First-principles data

| formula | space group | case | theory | remark | result | experimental value |
|---|---|---|---|---|---|---|
| Al$_{2}$CoFe$_{4}$ | R$\bar{3}$m | - | r2SCAN+DMFT at 600 K with a fixed double counting, paramagnetic, with an assumed rate for phonons | - | dc resistivity ρ at T = 600 K (DMFT) 163 μΩ cm; DMFT Seebeck coefficient at 600 K -9.9 μV/K | - |
| CrVO4-type indium vanadate | - | - | r2SCANh | - | magnetic moment per atom 0.00 Bohr magnetons per atom | - |
| lithium thiophosphate (Li$_{3}$PS$_{4}$) | I$\bar{4}$2m | - | r2SCAN | - | calculated density 1.91 g/cm³; energy relative to competing phases 10 meV atom⁻¹; E$_{coh}$ 3.55 eV per atom | - |
| Pt$_{2}$MnSe$_{6}$ | P$\bar{3}$1m | - | HSE06 | - | calculated bandgap 0.45 eV | - |
| yttrium indium oxide (YInO$_{3}$) | R$\bar{3}$ | - | r2SCAN | - | enthalpy of formation -2.81 eV per atom | - |
| CaFe2O4-type V$_{2}$CaO$_{4}$ | - | - | r2SCAN | - | volume per atom 10.5 Å³/atom | volume 10.54 Å³/atom (diffraction) |
| InPt$_{2}$Sr$_{2}$ | C2/c | - | r2SCAN | - | calculated density 8.97 g/cm³; energy relative to competing phases -29 meV atom⁻¹; E$_{coh}$ 4.38 eV per atom; DOS(E$_{F}$) 0.35 per eV per atom | - |
| chalcopyrite zinc tin arsenide | - | - | r2SCAN+rVV10 | - | calculated density 5.55 g/cm³; energy relative to competing phases -96 meV atom⁻¹; E$_{coh}$ 3.05 eV per atom | density 5.53 g/cm³ (298 K, pycnometry) |
| SrNi$_{2}$As$_{2}$O$_{8}$ | R$\bar{3}$ | - | harmonic phonons (r2SCAN+U, with PBEsol+U's Born charges) | - | lowest q = 0 optical phonon wavenumber at the r2SCAN+U level (negative for an unstable mode) 66 cm⁻¹; ω$_{max}$(Γ) (r2SCAN+U, no LO-TO splitting) 911 cm⁻¹; wavenumber of the softest cell-doubling mode from r²SCAN+U (negative when imaginary) 54 cm⁻¹; imaginary soft-mode frequency from r2SCAN with a Hubbard U correction (most negative value, 0 if none) 0 cm⁻¹; phonon ω$_{max}$ (r2SCAN+U) 924 cm⁻¹; mean phonon wavenumber at the r²SCAN+U level 378 cm⁻¹ | - |
| AlBiTeO$_{6}$ | P312 | (11$\bar{2}$2) facet | r2SCAN | - | E$_{surf}$ 1.01 J m⁻² | - |
| pyrochlore calcium pyroantimonate | - | - | r2SCAN+rVV10 | - | enthalpy of formation -2.40 eV per atom | - |
| La$_{5}$S$_{4}$Br | R$\bar{3}$m | - | r2SCAN, with a whole hole | - | cross-section σ at the first sulfur K-edge NEXAFS peak with a full 1s hole 0.177 Mb; energy of the first absorption maximum at the sulfur K edge in the full-core-hole (FCH) approximation 2473.28 eV; energy of the first inflection in the sulfur K-edge XANES in the full core-hole (FCH) approximation 2470.7 eV; position of the most intense feature in the sulfur K-edge spectrum calculated with a full 1s hole 2473.3 eV | - |
| Ti$_{4}$Tl$_{2}$O$_{9}$ | C2/m | - | r2SCAN+rVV10, harmonic | - | r2SCAN frequency of the lowest optical mode at Γ (negative values denote imaginary frequencies) -7 cm⁻¹; r2SCAN maximum zone-center phonon frequency without the nonanalytic correction 911 cm⁻¹; lowest r2SCAN phonon frequency at zone-boundary points q = G/2 (negative if imaginary) -15 cm⁻¹; max. imag. phonon freq. (r2SCAN, listed as negative, 0 if none) -15 cm⁻¹; ω$_{max}$ (r2SCAN) 930 cm⁻¹ | - |
| Li$_{4}$NCl | R$\bar{3}$m | - | HSE06 | - | volume per atom 12.4 Å³/atom | - |
| InY$_{3}$N | Pm$\bar{3}$m | - | r2SCAN | - | electrical resistivity due to phonon scattering at 300 K in the direction of highest conductivity (r²SCAN plus any spin-orbit coupling correction) 24.85 μΩ cm | - |
| strontium lanthanum gallate (SrLaGaO$_{4}$) | Cmcm | - | r2SCAN with the gap of HSE06, with independent particles | - | maximum refractive index over all polarization directions at a wavelength of 450 nm 2.07 | - |
| CuSb | P6$_{3}$/mmc | - | r2SCAN+rVV10 | - | bulk elastic modulus 97 GPa | - |
| SnSr$_{4}$N$_{4}$ | P2$_{1}$/c | - | r2SCAN | - | G 40 GPa; modulus of elasticity 101 GPa | - |
| InLa$_{3}$Te$_{2}$ | C2/m | temperature: 300 | Boltzmann equation in the hybrid HSE06 | without scattering by electrons; metallic, and in good metals electrons carry most of the heat; the lattice part leaves out scattering by electrons, so may be too high | direction-averaged lattice thermal conductivity κ$_{lat}$ at 300 K from the HSE06 phonon BTE 10.93 W m-1 K-1; smallest eigenvalue of the HSE06 κ$_{l}$ tensor at 300 K 9.13 W m-1 K-1; ratio of the largest to the smallest principal lattice thermal conductivity at 300 K calculated with the HSE06 hybrid functional 1.36 | - |
| SbSiTe3 | R-3 | - | r2SCAN+D4 with independent particles and HSE06's gap, where absorption reaches 1 per μm | by direct transitions alone, 0.28 eV above the indirect gap | photon energy at which the absorption coefficient reaches 1 μm⁻¹ 1.24 eV | - |
| Ti$_{2}$Al$_{2}$BaO$_{8}$ | P$\bar{3}$ | - | Boltzmann equation in r2SCAN | - | ratio of coherence conductivity κ$_{c}$ to total lattice thermal conductivity κ$_{L}$ at 300 K (BTE with the r2SCAN functional) 8.63 %; highest-to-lowest directional ratio of lattice thermal conductivity κ$_{l}$ at 300 K obtained by solving the BTE with r2SCAN force constants 1.81; smallest eigenvalue of the κ$_{L}$ tensor at 300 K (r2SCAN-BTE) 2.41 W m-1 K-1; average frequency-normalised phonon broadening at 300 K at the r2SCAN level 2.1 %; mean phonon thermal conductivity at 300 K calculated with the r2SCAN functional 3.71 W m-1 K-1 | - |
| ordered Mg$_{0.2}$Hg$_{0.8}$Te | I$\bar{4}$ | temperature: 300, grain: 20 | Boltzmann equation in the hybrid HSE06 | - | direction-averaged lattice thermal conductivity κ$_{lat}$ at 300 K from the HSE06 phonon BTE 1.10 W m-1 K-1; LTC in the most thermally resistive direction at 300 K from the phonon Boltzmann equation at the HSE06 level 1.10 W m-1 K-1; max/min LTC anisotropy at 300 K (DFT-HSE06 + BTE) 1.00; mode-averaged relative phonon linewidth ⟨Γ/ω⟩ (HSE06 + BTE, 300 K) 6.68 %; off-diagonal share of the lattice thermal conductivity at 300 K in an HSE06 BTE calculation 8.07 %; orientation-averaged phonon thermal conductivity at 300 K for a crystallite size of 20 nm, calculated with the HSE06 hybrid functional 0.305 W m-1 K-1 | - |
| NdCaNaF$_{6}$ | P3 | (10$\bar{1}$0) facet | r2SCAN | may be polar | E$_{surf}$ 0.80 J m⁻² | - |
| PtHo$_{4}$Si$_{3}$ | Pmm2 | - | r2SCAN | - | electron-phonon resistivity at 300 K 56.6 μΩ cm | - |